Calculated properties

Experiment gives Sr2FeMoO6 (I4/mmm) a volume of 12.28 Å³/atom (diffraction).
Task: estimate the MACE-MPA-0 (machine-learned potential) result for the strontium iron molybdenum oxide Sr₂FeMoO₆ (I4/mmm).
Answer: mean atomic volume 12.9 Å^3/atom

Q: What does DFT (PBEsol) give for the magnesium bismuth oxide MgBi₂O₄ (C2/m) (at 1.5 GPa)?
A: The mean atomic volume is 13.8 Å^3/atom.